Crystal & Space group & Case & Functional & Remark & Result & observed \\
\hline
alpha-GeTe & R3m & Fe substituting for Ge, 3.7% Fe & r²SCANh & doubtful: the k-points may have missed a band edge, or a crossing of bands & computed widest gap in the density of states around EF 1.189 eV; computed HOMO-LUMO gap 1.189 eV & undoped GeTe (distorted rock salt, R3m): band gap = 0.6 eV \\
vacancy-ordered double perovskite cesium hexabromotellurate & - & - & DSH & - & computed widest gap in the density of states around EF 3.840 eV; computed HOMO-LUMO gap 3.840 eV & optical gap = 2.2 eV (optical) \\
corundum-type indium sesquioxide & R-3c & As(O), substitution level 1/24 & r2SCAN meta-GGA & - & computed widest gap in the density of states around EF 0.644 eV; computed HOMO-LUMO gap 0.511 eV & undoped In2O3 (corundum (α), R-3c): optical gap = 3.7 eV \\
NaGeP & P3m1 & Vac(Ge)[0], periodic cell with 72 atoms & r²SCAN+D3(BJ)-ATM & - & computed widest gap in the density of states around EF 0.887 eV; computed HOMO-LUMO gap 0.000 eV & - \\
ordered ZnSn0.5Si0.5P2 & I-4 & In(Si), substitution level 1/5 & HSE06 hybrid DFT & doubtful: the k-mesh, or the interpolation on it, may be too coarse & computed widest gap in the density of states around EF 1.902 eV & - \\
thenardite-type cadmium orthosilicate & - & Vac(Si)[0], periodic cell with 28 atoms & HSE06 hybrid DFT & doubtful & computed widest gap in the density of states around EF 0.913 eV & - \\
Cd5Zn2S4Se3 & R3m & neutral Se vacancy (site 1 of 3), 42-atom cell & HSE06 hybrid DFT & - & computed widest gap in the density of states around EF 1.455 eV; computed HOMO-LUMO gap 1.455 eV & - \\
CrZnSF5 & P1 & O(i)[0], periodic cell with 32 atoms & HISS & - & computed widest gap in the density of states around EF 2.736 eV; computed HOMO-LUMO gap 2.736 eV; cell spin magnetic moment 12 Bohr magnetons; largest atomic spin magnetic moment 2.581 Bohr magnetons & - \\
TeS & P1 & Se substituting for S (site 3 of 3), 1 in 12 & DFT (PBEsol) & - & computed widest gap in the density of states around EF 0.566 eV; computed HOMO-LUMO gap 0.566 eV & - \\
Ac2FeN3 & Immm & P substituting for N (next to 2 Fe), 1 in 18 & M08-HX & doubtful: the moment doesn't fit the electron count, so bands are partly filled on this k-mesh & computed widest gap in the density of states around EF 1.411 eV; computed HOMO-LUMO gap 0.000 eV; cell spin magnetic moment 1 Bohr magnetons; largest atomic spin magnetic moment 3.660 Bohr magnetons & - \\
GaAl5P5As & Pm & Li(i)[0], periodic cell with 24 atoms & HSE06 hybrid DFT & - & computed widest gap in the density of states around EF 1.924 eV; computed HOMO-LUMO gap 0.000 eV & - \\
BaLaNO & Pmc21 & N(i)[0], periodic cell with 32 atoms & HSE06 hybrid DFT & - & computed widest gap in the density of states around EF 1.422 eV; computed HOMO-LUMO gap 1.422 eV; cell spin magnetic moment 1 Bohr magnetons; largest atomic spin magnetic moment 0.194 Bohr magnetons & - \\
Sn2Ge5Si5 & P-4m2 & Cu(i)[0], periodic cell with 48 atoms & HSE06 hybrid DFT & - & computed widest gap in the density of states around EF 0.241 eV; computed HOMO-LUMO gap 0.000 eV & - \\
delafossite ScCuO2 & R-3m & Cd(Cu), substitution level 1/7 & optPBE-vdW & - & computed widest gap in the density of states around EF 1.125 eV; computed HOMO-LUMO gap 0.000 eV & undoped ScCuO2 (3-layer polytype, R-3m): optical gap = 3.88 eV (powder, UV-vis absorption spectra) \\
ordered Ga0.5Al0.5Se0.875S0.125 & P3m1 & - & HSE06+D3(BJ) & - & computed widest gap in the density of states around EF 1.781 eV; computed HOMO-LUMO gap 1.781 eV & - \\
ordered Sc0.75Ga0.25N & C2/m & Vac(N)[0] (next to 1 Ga and 5 Sc), periodic cell with 32 atoms & r²SCAN+D3(BJ) & - & computed widest gap in the density of states around EF 0.632 eV; computed HOMO-LUMO gap 0.000 eV & - \\
cubic cadmium telluride & - & Sn(Te), substitution level 1/16 & DFT-LDA & doubtful & computed widest gap in the density of states around EF 0.203 eV & undoped CdTe (zinc blende, F-43m): band gap = 1.5 eV \\
Al6P4AsSb & Pm & Vac(P)[0] (site 2 of 4), periodic cell with 48 atoms & RS-DDH & - & computed widest gap in the density of states around EF 0.694 eV; computed HOMO-LUMO gap 0.694 eV; cell spin magnetic moment 1 Bohr magnetons; largest atomic spin magnetic moment 0.095 Bohr magnetons & - \\
CaAl2O4 & P21/m & - & HISS & - & computed widest gap in the density of states around EF 7.841 eV; computed HOMO-LUMO gap 7.841 eV & - \\
Rh2O3(II)-type Fe2O3 & Pbcn & P substituting for O (site 1 of 2), 1 in 24 & HSE06 hybrid DFT & doubtful: the cells may be in different spin or electronic states, so their differences needn't come from the stated change & computed widest gap in the density of states around EF 1.112 eV; computed HOMO-LUMO gap 1.112 eV & Fe2O3 (hematite, R-3c): band gap = 2.1 eV (n-type) \\
Li5PbNb2O8 & P2 & middle pair & r2SCAN meta-GGA & - & computed widest gap in the density of states around EF 2.220 eV; computed HOMO-LUMO gap 0.000 eV & - \\
BiAsSe3 & R3m & - & PBE0 & - & computed widest gap in the density of states around EF 1.290 eV; computed HOMO-LUMO gap 1.290 eV & - \\
lithium cobalt phosphate (LiCoPO4) & C2/c & P(Co)[0], periodic cell with 42 atoms & PBEsol0 & doubtful & computed widest gap in the density of states around EF 1.530 eV & undoped LiCoPO4 (Pnma): optical gap = 4.6 eV (powder, main absorption edge in diffuse reflectance) \\
arsenic pentaselenide (As2Se5) & Fdd2 & I(Se) (next to 1 As and 1 Se), substitution level 1/20 & M08-SO & doubtful: a missing or small moment may come from starting with too little spin, or none & computed widest gap in the density of states around EF 1.045 eV; computed HOMO-LUMO gap 0.000 eV; cell spin magnetic moment 0.000 Bohr magnetons; largest atomic spin magnetic moment 0.000 Bohr magnetons & - \\